{"formula": "CsCdIBr2", "sg": "P4/mmm", "case": "on the lattice of CsPbIBr2", "xc": "HSE06", "calculated minimum direct band gap [eV]": 1.190}
{"formula": "Al12Sb3PAs8", "sg": "Cm", "case": "(001) biaxial strain, ε∥ = +1.5%, ε⊥ = 0", "xc": "PBE0@PBE", "calculated minimum direct band gap [eV]": 2.586}
{"formula": "Al2InYO6", "sg": "R32", "case": "constrained to the LaYAl2O6 lattice", "xc": "HSE06@PBE", "calculated minimum direct band gap [eV]": 3.705}
{"formula": "CuAgO", "sg": "Cmme", "xc": "GW (G0W0 from PBE)", "remark": "doubtful: the step to a band edge, which was taken from another method's bands, may not hold here", "calculated minimum direct band gap [eV]": 0.867}
{"formula": "SnSi2O6", "sg": "C2", "xc": "LDA", "calculated minimum direct band gap [eV]": 3.430}
{"formula": "SnSi4C5", "sg": "R3m", "case": "at 9 GPa", "xc": "PBE0+D3(BJ)-ATM", "calculated minimum direct band gap [eV]": 4.273}
{"formula": "fluorite CdF2", "sg": "Fm-3m", "case": "-3.6% biaxial strain in the (001) plane, other dimensions held", "xc": "HSE06@PBE", "calculated minimum direct band gap [eV]": 5.676, "observed": "unstrained CdF2 (Fm-3m): smallest direct gap 8.4 eV"}
{"formula": "Pb4Sn3Te7", "sg": "C2/m", "case": "+2% uniaxial strain along [100]", "xc": "HSE06@PBE", "calculated minimum direct band gap [eV]": 0.639}
{"formula": "ZrCu2CaS4", "sg": "Pc", "case": "+3.6% biaxial strain parallel to (100)", "xc": "HSE06", "calculated minimum direct band gap [eV]": 1.579}
{"formula": "Ga2In2Se3Te", "sg": "Cm", "case": "+1% biaxial strain parallel to (100)", "xc": "r2SCAN+rVV10+SOC", "calculated minimum direct band gap [eV]": 0.491}
{"formula": "Mg5Zn3S4Se4", "sg": "Cm", "xc": "PBEsol", "calculated minimum direct band gap [eV]": 1.808}
{"formula": "AuSi2N3", "sg": "Cmc21", "case": "+2.4% biaxial strain in the (100) plane", "xc": "LDA", "calculated minimum direct band gap [eV]": 1.825}
{"formula": "GeS", "case": "freestanding sheet", "xc": "HSE06", "calculated minimum direct band gap [eV]": 1.940}
{"formula": "vacancy-ordered double perovskite SnRb2Cl6", "sg": "Fm-3m", "xc": "PBE+D3", "calculated minimum direct band gap [eV]": 2.171, "observed": "optical gap 4.42 eV (powder, diffuse reflectance)"}
{"formula": "Zr2LaNaO6", "sg": "P4/mmm", "case": "at a pressure of 4 GPa", "xc": "LDA", "calculated minimum direct band gap [eV]": 3.259}
{"formula": "GeSn5N8", "sg": "Pm", "xc": "mBJ", "calculated minimum direct band gap [eV]": 1.411}
{"formula": "CaCN2", "sg": "R-3m", "case": "(0001) biaxial strain, ε∥ = +1%, ε⊥ = 0", "xc": "PBE0@PBE", "calculated minimum direct band gap [eV]": 6.344}
{"formula": "SnSi7C8", "sg": "P3m1", "case": "+4.5% [0001]/[1-100] shear strain", "xc": "HSE06@PBE", "calculated minimum direct band gap [eV]": 3.378}
{"formula": "ZrGeHf2O8", "sg": "P3", "case": "at a pressure of 8 GPa", "xc": "HSE06@PBE", "calculated minimum direct band gap [eV]": 6.056}
{"formula": "CdSn2O3", "sg": "C2/m", "case": "+2.4% uniaxial strain along [010], other dimensions held", "xc": "PBE", "calculated minimum direct band gap [eV]": 1.627}
{"formula": "SnHf2Ba3O9", "sg": "Pmmm", "case": "constrained to the Ba3Ti2SnO9 lattice", "xc": "vdW-DF2", "calculated minimum direct band gap [eV]": 2.445}
{"formula": "Ga2InP3", "sg": "I-4m2", "case": "(110) biaxial strain, ε∥ = +2.25%, ε⊥ = 0", "xc": "PBEsol", "calculated minimum direct band gap [eV]": 0.800}
{"formula": "GeSb2Te4", "case": "freestanding sheet, uniaxial strain of +1% in the sheet plane, transverse to the shortest primitive vector, no Poisson relaxation", "xc": "r2SCAN", "calculated minimum direct band gap [eV]": 0.557}
{"formula": "Nb2Pb4O9", "sg": "P-3m1", "xc": "PBE0@PBE", "calculated minimum direct band gap [eV]": 4.512}